According to PBE+D3(BJ), PtVS₂Se₂ (space group #164) has a volume of 18.6 Å³ per atom.

At the CHGNet 0.3.0 (machine-learned potential) level, ordered GaP₀.₅As₀.₅ (space group #156) shows a volume of 22.1 Å³ per atom.

At the PBEsol level, Ni₂Co₂RuSi₁₀ (space group #166) (-2% (0001) biaxial strain) shows a strain normal to the (0001) plane of 1.438 %.

According to PBE+U, NiCrMnO₄ (space group #63) has a magnetic moment of 0.71 μB per atom.

According to rev-vdW-DF2, AlGaNSb (space group #160) has a lattice constant a of 3.161 Å, a lattice constant c of 25.75 Å, a density of 5.198 g/cm³ and a mean distance to the nearest neighbour of 2.121 Å.

According to PBE, ordered HgS₀.₇₅Se₀.₂₅ (space group #166) (P = 1.5 GPa) has a volume of 21.9 Å³ per atom.

According to PBE+U, NaLa2VO6 (space group C2/m) has a volume of 14.8 Å³ per atom.

According to PBE, NbTaO₅ (space group #71) (P = 1.5 GPa) has a lattice constant a of 3.851 Å, a lattice constant b of 7.752 Å, a lattice constant c of 13.12 Å, a density of 5.999 g/cm³, a mean distance to the nearest neighbour of 1.937 Å and a shortest distance from O to its first shell of neighbours of 1.904 Å.

According to PBEsol, TiMoCu4 (space group F-43m) has a density of states within about 0.2 eV of the Fermi level of 1.269 states/eV per atom, a spin polarisation near the Fermi level of 3.27 % and a largest spin moment on one atom of 0.246 μB.

At the PET-OMat-S (machine-learned potential) level, SnCdSeTe (space group #156) shows a volume of 35.5 Å³ per atom.

At the r2SCAN level, SnInCu (space group #107) (P = 2 GPa) shows a lattice constant a of 3.116 Å, a lattice constant c of 12.42 Å, a density of 8.182 g/cm³, a mean distance to the nearest neighbour of 2.817 Å, a shortest distance from Cu to its first shell of neighbours of 2.809 Å and a longest distance from Cu to its first shell of neighbours of 3.116 Å.

According to PBEsol, AlInMgO₄ (space group #160) (uniaxial [0001] strain of +1.2%) has a mean transverse strain of -0.349 %.

According to SevenNet-l3i5 (machine-learned potential), FeMgO₃ (space group #148) ((0001) in-plane biaxial strain of +2%, no out-of-plane cell relaxation) has an energy relative to the unstrained cell of 8.000 meV/atom and a mean in-plane stress, positive in tension of 6.024 GPa.

At the optB88-vdW level, MoSSe (space group P-3m1) shows a volume of 20.0 Å³ per atom.

At the GFN1-xTB (tight binding) level, HfSi₃C₄ (space group #156) shows an elastic constant C33 of 319.5 GPa and an elastic constant C44 of 6.94 GPa.

At the rev-vdW-DF2 level, AlB₃N₃P (space group #44) (P = 3 GPa) shows an electron effective mass of 0.56 electron masses.

According to revPBE, WPbSi2O8 (space group Pmmm) (remark: doubtful: it includes the strain energy of another functional's geometry) has a formation energy of -1.46 eV per atom.

According to vdW-DF-cx, CuFe (space group #141) has a magnetic moment of 1.24 μB per atom. As measured, CuFe (alloy, Fm-3m) has a saturation moment per atom of 1.162 μB (0 K, saturation magnetization).

According to PBEsol, ordered Al₀.₇₅Ga₀.₂₅P (space group #215) (+1.5% axial strain along [001] at fixed cross-section) (remark: without LO-TO splitting) has a highest zone-center phonon of 427 cm⁻¹.

At the MACE-MPA-0+D3(BJ) (machine-learned potential) level, fluorite-type SiO₂ shows a volume of 7.8 Å³ per atom. When SiO2 (P3121) is measured, the volume is 12.56 Å³/atom (diffraction).

At the PBE+U level, VNb₂TaO₁₀ (space group #6) (P = 8 GPa) shows an electron effective mass of 1.46 electron masses.

At the PBEsol level, SnHfMg₄O₈ (space group #10) shows a calculated band gap of 3.51 eV.

At the r²SCAN+D3(BJ) level, ordered AlSe₀.₇₅S₀.₂₅ (space group #156) (+1.6% (0001) biaxial strain) shows a volume of 24.6 Å³ per atom.

According to PBEsol, B2 FeCo (-3.6% (001) biaxial strain) has a density of states within about 0.2 eV of the Fermi level of 0.824 states/eV per atom, a mean Fermi velocity of 3.469 10⁵ m/s, a spin polarisation near the Fermi level of -65.46 %, a largest spin moment on one atom of 2.621 μB and a mean in-plane stress, positive in tension of -7.553 GPa. In experiments on unstrained FeCo (Pm-3m), the ordered moment is 2.9 μB (for Fe).